Simulation summary

MgCr2O4 in Cmcm by vdW-DF2 → B_0 169 GPa; vs lab value: bulk modulus 185.4 GPa (with its pressure derivative fixed at 4, by x-ray diffraction under pressure)
dioptase (CuSiO3·H2O) by vdW-DF-cx → B_0 90 GPa
huntite-type gadolinium ferroborate by PBEsol → B_0 169 GPa
scandium orthoaluminate perovskite by r²SCAN0 → B_0 243 GPa; vs lab value: bulk modulus 218 GPa (GdFeO3-type perovskite, isothermal, from high-pressure compression)
Mg10Si3O14(OH)4 in No. 34 by r2SCAN → B_0 152 GPa; vs lab value: Mg10Si3O14(OH)4 (superhydrous phase B, Pnnm): bulk modulus 132 GPa (300 K)
C15 lanthanum dialuminide by AM05 → B_0 73 GPa; vs lab value: bulk modulus 69 GPa
orthorhombic caesium lead bromide by rev-vdW-DF2 (remark: it relaxed far from the starting structure) → B_0 18 GPa; vs lab value: bulk modulus 15.5 GPa
spinel manganous ferrite in No. 227 by r²SCAN+U → B_0 172 GPa; vs lab value: bulk modulus 185 GPa (spinel)